Task: estimate the PBEsol result for KNa2CuO2 (space group I4mm) (at 8 GPa).
Answer: lowest optical phonon at the zone centre (negative if imaginary) 125.8 cm⁻¹

Experiment gives ScPt3 (Pm-3m) a volume of 15.50 Å³/atom (diffraction).
Q: What does PBEsol give for L12 ScPt3 (space group Pm-3m)?
A: The volume is 15.4 Å³/atom.

Experimentally, TiNi2Sn (Fm-3m) has a band gap of 0 eV (Heusler, a metal, no gap).
Task: estimate the r²SCAN result for Heusler TiNi2Sn.
Answer: calculated band gap 0.00 eV

Task: estimate the PBEsol result for MgAl2O4 spinel.
Answer: hole mass (harmonic mean over directions) 2.464 m_e